- BaAg2ZrTe4 (Cmm2), +3% uniaxial strain along [100], other dimensions held: SevenNet-l3i5 (machine-learned potential) softest optical mode frequency at q = 0 (negative if unstable) 24.94 cm-1
- lanthanum zinc vanadium oxide La₂ZnVO₆ (#123): DFT-PBEsol formation energy per atom -2.77 eV per atom
- W₃Ta₂C₂N₃ (#156): PET-OMAD-S (machine-learned potential) (remark: without LO-TO splitting) highest Γ-point phonon frequency 708 cm-1
- In5PAs2Sb2 (R3m), -1.5% biaxial strain in the (0001) plane: DFT-PBE (remark: doubtful) DOS near EF (about ±0.2 eV) 0.045 states/eV per atom
- hafnium molybdenum nitride HfMoN₂ (#156): SCAN calculated E_gap 0.00 eV
- CSi₁₁ (#156): DFT-PBEsol formation energy per atom 0.17 eV per atom
- TaSe₂ (tantalum diselenide), freestanding sheet: PET-MAD-S 1.6 (machine-learned potential) softest optical mode frequency at q = 0 (negative if unstable) 126.4 cm-1
- ThGa intermetallic (#63), lattice fixed to that of ThAl: DFT-PBEsol transverse acoustic velocity vT in polycrystalline form 2.084 km s⁻¹, Debye temperature from elastic constants 233.0 K
- In₂Te₃ (indium(III) telluride), freestanding sheet: DFT-PBE CBM depth below vacuum 4.20 eV
- w-aluminum nitride, lattice fixed to that of GaN: PBE0 calculated Eg^dir 5.237 eV; vs measured: unstrained AlN (wurtzite, P63mc): band gap 6.3 eV (298 K)
- magnesium cadmium sulfide MgCd₅S₆ (#156), lattice fixed to that of MgCd₅Se₆: HSE06@PBE calculated Eg^dir 1.957 eV
- GeSc2Se2Te2 (Imm2), -2% uniaxial strain along [001]: DFT-PBE E_strained − E_unstrained 3.442 meV per atom, σ (uniaxial, tension positive) -2.142 GPa
- MnPtNi6 (Fm-3m), +1.5% uniaxial strain along [001], other dimensions held: DFT-PBEsol (remark: doubtful) electron spin polarization in an energy window around EF -48.88 %
- vanadium tin antimonide V₆SnSb (#200), ε_biax = -1% in the (110) plane: DFT-PBE DOS near EF (about ±0.2 eV) 0.966 states/eV per atom, E_strained − E_unstrained 2.484 meV per atom, average of the two in-plane principal stresses (tension taken as positive) -2.544 GPa
- silver copper oxide AgCuO₄ (#74), -2% uniaxial deformation along [010]: MACE-MPA-0 (machine-learned potential) V/N 14.2 Å³/atom
- Al2SeS (R3m): SevenNet-0+D3(BJ) (machine-learned potential) formation energy per atom -0.78 eV per atom
- barium hafnium lead oxide Ba₂HfPbO₆ (#123), +1.2% uniaxial deformation along [001]: DFT-r2SCAN effective mass of electrons 0.20 m_e
- face-centered cubic platinum: DFT-PBEsol density of states at the Fermi level 1.936 states/eV per atom, average band velocity magnitude at EF 4.182 10⁵ m/s, Voigt–Reuss–Hill shear modulus 68.70 GPa, Hill-averaged Young's modulus 191.2 GPa, C44 81.07 GPa; vs measured: shear modulus 62.2 GPa, Young's modulus 173 GPa (fcc, 293 K), C44 73.4 GPa (single crystal, 300 K, inelastic X-ray scattering)
- barium zirconium titanium oxide Ba₃ZrTi₂O₉ (#35): rigid-ion Morse (force field) (remark: doubtful) V/N 13.5 Å³/atom
- Ru₂Pt intermetallic (#194): DFT-r2SCAN (remark: doubtful: it includes the strain energy of another functional's geometry) formation energy per atom 0.03 eV per atom
- WS3 (P4/ncc): DFT (LDA) effective mass of electrons 0.32 m_e
- potassium chromium selenide KCrSe₂ (#166), ε_biax = +1.5% in the (0001) plane: MACE-MPA-0 (machine-learned potential) E_strained − E_unstrained 3.187 meV per atom, average of the two in-plane principal stresses (tension taken as positive) 1.396 GPa
- GeSnS₂Se₂, freestanding sheet: DFT-PBEsol ionisation energy 5.78 eV
- ScRe5Sn2C2 (I4/mmm): DFT-r2SCAN (remark: doubtful: it includes the strain energy of another functional's geometry) formation energy per atom 0.28 eV per atom
- WC-type NbN (P-6m2), -1.6% biaxial strain in the (0001) plane: MACE-MPA-0 (machine-learned potential) E_strained − E_unstrained 13.94 meV per atom, average of the two in-plane principal stresses (tension taken as positive) -13.14 GPa
- Ge₆SSe₂Te₃ (#12): DFT-PBEsol cell parameter a 6.991 Å, b lattice parameter 12.10 Å, c 6.956 Å, ρ_calc 6.041 g/cm3, average nearest-neighbor distance 2.787 Å, ∠(a, c) of the conventional cell 109.6 degrees
- strontium titanium niobium oxide Sr₂TiNbO₆ (#123), +2.4% uniaxial deformation along [001]: rVV10 calculated E_gap 0.00 eV
- sodium silver chloride NaAgCl₂ (#164): DFT-PBE effective mass of electrons 0.40 m_e
- Pb₂SSe (#38): r²SCAN+rVV10 calculated E_gap 1.09 eV; vs measured: PbS0.5Se0.5 (alloy, Fm-3m): band gap 0.33 eV (300 K)
- BC8 silicon, +3% biaxial (001) strain at constant perpendicular cell length: SCC-DFTB (tight binding) softest optical mode frequency at q = 0 (negative if unstable) 175.5 cm-1
- FeCo7 (P4/mmm), -0.5% uniaxial strain along [100]: vdW-DF-C09 DOS near EF (about ±0.2 eV) 1.156 states/eV per atom, electron spin polarization in an energy window around EF -58.16 %, largest single-site spin moment (m_max) 2.558 Bohr magnetons
- Ga3PAs2 (P3m1), on the lattice of Al3PAs2: DFT-PBE bulk modulus B0 68 GPa